Computed values

At the r²SCAN level, Sc₄CB [No. 10] shows a density of electronic states g(E) within roughly 0.2 eV on either side of the Fermi level of 0.894 states/eV per atom, a ħω_p (directional average) of 2.643 eV and a direction-averaged ρλ of 17.33 10⁻¹⁶ Ω m².
At the optB88-vdW level, Ti5Mo3 [Pmm2] shows a density of electronic states g(E) within roughly 0.2 eV on either side of the Fermi level of 1.504 states/eV per atom.
According to r²SCAN, CeCuGe [No. 194] (+1.6% (0001) biaxial strain, out-of-plane dimension fixed) has a density of electronic states g(E) within roughly 0.2 eV on either side of the Fermi level of 0.481 states/eV per atom, a spin polarization near the Fermi level of 81.39 %, a maximum site-projected spin moment of 0.987 μ_B, an E_strained − E_unstrained of 6.376 meV per atom and a ⟨σ_∥⟩ (tension positive) of 3.051 GPa. Experiment gives unstrained CeCuGe (P63/mmc) an ordered moment of 1.11 μB (for Ce, 1.5 K, neutron powder diffraction).
At the TPSS level, Ti₃Ru [No. 223] shows a density of electronic states g(E) within roughly 0.2 eV on either side of the Fermi level of 1.456 states/eV per atom.
At the GGA-PBEsol level, YCuMnGe₂ [No. 119] (uniaxial [110] strain of +1.5%, laterally clamped) shows a density of electronic states g(E) within roughly 0.2 eV on either side of the Fermi level of 0.521 states/eV per atom, a spin polarization near the Fermi level of -27.15 %, a maximum site-projected spin moment of 2.933 μ_B, an E_strained − E_unstrained of 1.928 meV per atom and a uniaxial stress (tension positive) of 2.422 GPa.
At the GGA-PBEsol level, SrNiSi [No. 129] (biaxially strained by +1% in the (001) plane) shows a density of electronic states g(E) within roughly 0.2 eV on either side of the Fermi level of 0.628 states/eV per atom, an E_strained − E_unstrained of 1.306 meV per atom and a ⟨σ_∥⟩ (tension positive) of 0.729 GPa.
At the HSE level, MgAg₂Cu [No. 139] shows a density of electronic states g(E) within roughly 0.2 eV on either side of the Fermi level of 0.247 states/eV per atom, a Fermi-surface average of v_F of 14.69 10⁵ m/s, an isotropic shear modulus μ (Hill approximation) of 27.91 GPa, an isotropic Young's modulus in the Voigt–Reuss–Hill (VRH) scheme of 75.17 GPa, a second-order elastic constant C11 of 101.5 GPa and a second-order elastic constant C12 of 71.34 GPa.
At the r2SCAN+rVV10 level, MoPd6Zn [P4/mmm] shows a density of electronic states g(E) within roughly 0.2 eV on either side of the Fermi level of 0.485 states/eV per atom.
According to DFT-LDA, CoB [No. 194] (same cell size and shape as IrB) (remark: doubtful) has a density of electronic states g(E) within roughly 0.2 eV on either side of the Fermi level of 0.320 states/eV per atom, a Fermi-surface average of v_F of 3.504 10⁵ m/s and a maximum site-projected spin moment of 0.000 μ_B.
According to BLYP, WMoN [No. 12] has a density of electronic states g(E) within roughly 0.2 eV on either side of the Fermi level of 0.548 states/eV per atom.
At the DFT-LDA level, hexagonal close-packed Al (uniaxial [0001] strain of +1.6%, laterally clamped) shows a density of electronic states g(E) within roughly 0.2 eV on either side of the Fermi level of 0.410 states/eV per atom, a Fermi-surface average of v_F of 15.21 10⁵ m/s and a uniaxial stress (tension positive) of 1.704 GPa.
At the r2SCAN+rVV10 level, LaCr2Si2C [P4/mmm] (+1% uniaxial strain along [001]) shows a density of electronic states g(E) within roughly 0.2 eV on either side of the Fermi level of 0.571 states/eV per atom, an E_strained − E_unstrained of 1.154 meV per atom and a uniaxial stress (tension positive) of 2.505 GPa.
At the rMS-RPBEl level, ScHfN [No. 187] shows a density of electronic states g(E) within roughly 0.2 eV on either side of the Fermi level of 0.387 states/eV per atom.
According to DFT-LDA, Ti₄PAsBiSb [No. 10] (biaxially strained by -1.5% in the (001) plane) has a density of electronic states g(E) within roughly 0.2 eV on either side of the Fermi level of 0.680 states/eV per atom.
According to GGA-PBEsol, Ti4RuAlC2 [P-6m2] has a density of electronic states g(E) within roughly 0.2 eV on either side of the Fermi level of 0.653 states/eV per atom, an isotropic shear modulus μ (Hill approximation) of 85.16 GPa, an isotropic Young's modulus in the Voigt–Reuss–Hill (VRH) scheme of 220.1 GPa, a second-order elastic constant C11 of 335.5 GPa, a second-order elastic constant C12 of 85.05 GPa and a second-order elastic constant C13 of 109.5 GPa.
At the DFT-LDA level, WMoRuPt [No. 47] (same cell size and shape as NbMoRuPt) shows a density of electronic states g(E) within roughly 0.2 eV on either side of the Fermi level of 0.596 states/eV per atom and a Fermi-surface average of v_F of 5.545 10⁵ m/s.
At the AM05 level, TiPtZn [No. 99] shows a density of electronic states g(E) within roughly 0.2 eV on either side of the Fermi level of 0.828 states/eV per atom.
At the optB88-vdW level, TaPd6In [P4/mmm] shows a density of electronic states g(E) within roughly 0.2 eV on either side of the Fermi level of 0.149 states/eV per atom.
According to rev-vdW-DF2, Ta₂AuGa [No. 35] has a density of electronic states g(E) within roughly 0.2 eV on either side of the Fermi level of 0.502 states/eV per atom and a Fermi-surface average of v_F of 4.271 10⁵ m/s.
According to DFT-LDA, Ni₂Ru₃ [No. 166] has a density of electronic states g(E) within roughly 0.2 eV on either side of the Fermi level of 1.497 states/eV per atom.
According to DFT-LDA, Ta2W2CN3 [Pm] has a density of electronic states g(E) within roughly 0.2 eV on either side of the Fermi level of 0.251 states/eV per atom.
At the vdW-DF2 level, RuRh₃ [No. 47] shows a density of electronic states g(E) within roughly 0.2 eV on either side of the Fermi level of 1.456 states/eV per atom.
According to PBEsol+SOC, CaZrCo₂ [No. 123] has a density of electronic states g(E) within roughly 0.2 eV on either side of the Fermi level of 0.674 states/eV per atom, a maximum site-projected spin moment of 0.474 μ_B and a maximum absolute local orbital moment of 0.026 μ_B.
At the r²SCAN level, PdNiGa2 [P4/mmm] shows a density of electronic states g(E) within roughly 0.2 eV on either side of the Fermi level of 0.395 states/eV per atom, a Fermi-surface average of v_F of 7.348 10⁵ m/s, a ħω_p (directional average) of 7.072 eV, an in-plane Drude plasma frequency of 7.128 eV, a c-axis Drude plasma frequency of 6.960 eV and a direction-averaged ρλ of 8.183 10⁻¹⁶ Ω m².
At the DFT-LDA level, Mo3Ag [Pm-3n] shows a density of electronic states g(E) within roughly 0.2 eV on either side of the Fermi level of 0.724 states/eV per atom.
According to PBEsol+SOC, HfMo₃N₄ [No. 221] has a density of electronic states g(E) within roughly 0.2 eV on either side of the Fermi level of 0.754 states/eV per atom.
At the r2SCAN+rVV10 level, D03 Fe₃Ga (applied [001]–[110] shear of +6.75%) shows a density of electronic states g(E) within roughly 0.2 eV on either side of the Fermi level of 0.692 states/eV per atom, a Fermi-surface average of v_F of 3.605 10⁵ m/s, a spin polarization near the Fermi level of -51.68 %, a maximum site-projected spin moment of 2.666 μ_B, an E_strained − E_unstrained of 12.69 meV per atom and a shear stress τ of 6.443 GPa. In the lab, unstrained Fe3Ga (Fm-3m) shows an ordered moment of 2.18 μB (for Fe, 298 K, site D).
According to WC+SOC, SnGeSi [P-3m1] (+3% biaxial strain in the (0001) plane) has a density of electronic states g(E) within roughly 0.2 eV on either side of the Fermi level of 0.059 states/eV per atom.
According to r²SCAN, LuZrTi2P2 [I4mm] (+1.5% biaxial strain in the (001) plane) has a density of electronic states g(E) within roughly 0.2 eV on either side of the Fermi level of 0.725 states/eV per atom, an E_strained − E_unstrained of 6.665 meV per atom and a ⟨σ_∥⟩ (tension positive) of 3.956 GPa.
According to DFT-LDA, TiIn [No. 123] (same cell size and shape as TiAl) has a density of electronic states g(E) within roughly 0.2 eV on either side of the Fermi level of 0.724 states/eV per atom, a Fermi-surface average of v_F of 3.913 10⁵ m/s, a ħω_p (directional average) of 4.604 eV, an in-plane Drude plasma frequency of 4.985 eV, a c-axis Drude plasma frequency of 3.730 eV and a direction-averaged ρλ of 10.52 10⁻¹⁶ Ω m².
According to MGGAC, Au₃Ag₂ [No. 12] (biaxially strained by -2.4% in the (001) plane) has a density of electronic states g(E) within roughly 0.2 eV on either side of the Fermi level of 0.262 states/eV per atom.
At the vdW-DF-cx level, WRuAl₂ [No. 123] shows a density of electronic states g(E) within roughly 0.2 eV on either side of the Fermi level of 0.723 states/eV per atom and a Fermi-surface average of v_F of 4.533 10⁵ m/s.